First-principles data

Crystal & Space group & measured & Method & Volume per atom [Å³ per atom] \\
\hline
Li3In2 & R-3m, rhombohedral & volume = 19.18 Å³/atom (diffraction) & optB86b-vdW & 18.8 \\